Q: What does MACE-MPA-0+D3(BJ) (machine-learned potential) give for monoclinic Cd₆SeTe₅ in Cm, #8?
A: The compression modulus is 39 GPa.

Task: estimate the PBE result for a neutral In vacancy defect (site 2 of 4) in monoclinic In₂GaAsSb₂ in Pm, #6 (24-atom supercell).
Answer: average outward movement of the atoms coordinating the defect site -0.337 Å and largest host-atom relaxation distance 0.434 Å

Q: What does PBE give for monoclinic Zr₂SnGeSi₂N₈ in Pm, #6?
A: The ρ_calc is 4.552 g/cm³, the mean distance to the closest neighbouring atom is 1.863 Å, the a-axis lattice constant is 8.243 Å, the b lattice parameter is 3.207 Å, the c lattice constant is 8.337 Å and the angle β between the conventional lattice vectors a and c is 116.2 °.

Q: What does r2SCAN give for a neutral Br-on-Cl antisite defect in rhombohedral Li₂ClBr in R3̄m, #166 (28-atom cell, μ_i = μ_i(pure element)) (remark: doubtful: it includes the strain energy of another functional's geometry)?
A: The formation energy is 0.4 eV.

Task: estimate the PBEsol+D3(BJ) result for the orthorhombic KNaTe(001) surface in Pnma, #62 (18.7 Å thin film) (remark: doubtful: it includes the strain energy of another functional's geometry).
Answer: surface energy per unit area 0.5 J/m²

Task: estimate the HSE06@PBE result for the trigonal MgZnSe₂(112̄0) surface in P3m1, #156 (6.1 Å thin film).
Answer: calculated minimum direct band gap 3.465 eV

Task: estimate the PET-OMAD-S (machine-learned potential) result for the hexagonal RbBa₂PCl₂(112̄0) surface in P6̄m2, #187 (6.7 Å thin film).
Answer: surface energy per unit area 0.4 J/m²

Q: What does PBE give for a vanadium-on-Ti substitution in monoclinic strontium titanate (SrTiO₃) in Cm, #8 (doped with 16.7% vanadium and biaxially strained by +0.75% in the (112̄0) plane)?
A: The total magnetization of the cell is 1 μB and the largest atomic spin magnetic moment is 0.802 μB.

Q: What does SevenNet-l3i5+D3(BJ) (machine-learned potential) give for beta-Ga2O3 in C2/m?
A: The V/N is 11 Å³/atom.
Experiment gives Ga2O3 (C2/m) a volume of 10.44 Å³/atom (273 K, diffraction).

Task: estimate the PBE+D3(BJ) result for a (110) slab of orthorhombic lithium metasilicate (Li₂SiO₃) in Cmc2₁, #36 (9.2 Å thin film).
Answer: ionisation energy 6.8 eV

Task: estimate the PBE result for a Ge-on-Al substitution (4-fold site) in monoclinic GaAlO₃ in Cm, #8 (doped with 25% germanium).
Answer: a-axis lattice constant 12.30 Å, b lattice parameter 3.025 Å, c lattice constant 5.937 Å, doped-site bond distance d_avg, averaged over the 4 nearest neighbours 1.915 Å and relative change in volume per atom 3.529 %

Q: What does r2SCAN give for a Fe-on-Cu substitution in tetragonal La₂CuAl₇ in P4mm, #99 (1 out of 4)?
A: The a-axis lattice constant is 4.316 Å, the c lattice constant is 10.91 Å, the doped-site bond distance d_avg, averaged over the 5 nearest neighbours is 2.384 Å and the relative change in volume per atom is -0.028 %.

Q: What does PBE0@PBE give for a sheet of W2SSe3 in P2/m (2 layers)?
A: The conduction band minimum below the vacuum level is 3.0 eV.

Task: estimate the PBEsol result for a neutral F vacancy defect in trigonal cesium hexafluorohafnate (Cs₂HfF₆) in P3̄, #147 (27-atom cell, μ_i = μ_i(pure element)).
Answer: formation energy 6.6 eV

Task: estimate the PBE result for the CuPt-type PtAg(112̄0) surface (8.3 Å thin film).
Answer: work function 4.4 eV

Task: estimate the SCAN result for the cubic MgLu₂Ga(110) surface in Fm3̄m, #225 (10.0 Å thin film).
Answer: near-Fermi-level density of states (DOS, window half-width ≈ 0.2 eV) 0.563 states/eV per atom

Task: estimate the PBE result for monoclinic Mg₂CdCu₃O₆ in Cm, #8.
Answer: V/N 13 Å³/atom

Task: estimate the PBEsol result for orthorhombic Pt₂GeSi in Pmn2₁, #31.
Answer: V/N 16 Å³/atom

Task: estimate the EAM (force field) result for Pt2Co5Ni in Immm.
Answer: compression modulus 193 GPa

Task: estimate the PBE result for Mn2FeGe in Ama2.
Answer: a-axis lattice constant 4.173 Å, b lattice parameter 8.953 Å, c lattice constant 5.140 Å, ρ_calc 8.245 g/cm³, mean distance to the closest neighbouring atom 2.500 Å and shortest nearest-neighbor distance 2.475 Å

Q: What does BLYP give for orthorhombic TaNb₂Si₆ in C222, #21?
A: The calculated band-gap energy is 0.0 eV.

Q: What does revPBE give for the cubic Mg₃Sc(111) surface in Pm3̄m, #221 (10.3 Å thin film) (remark: doubtful: it includes the strain energy of another functional's geometry)?
A: The surface energy per unit area is 0.8 J/m².

Task: estimate the PBEsol result for YInScAlO6 in R3.
Answer: average ε_∞ 4.490, directionally averaged long-wavelength refractive index 2.119 and optical birefringence (extraordinary minus ordinary) -0.074

Q: What does PBE+D3(BJ) give for the rock salt cesium chloride(001) surface in Fm3̄m, #225 (6.9 Å thin film) (remark: doubtful: it includes the strain energy of another functional's geometry)?
A: The surface energy per unit area is 0.2 J/m².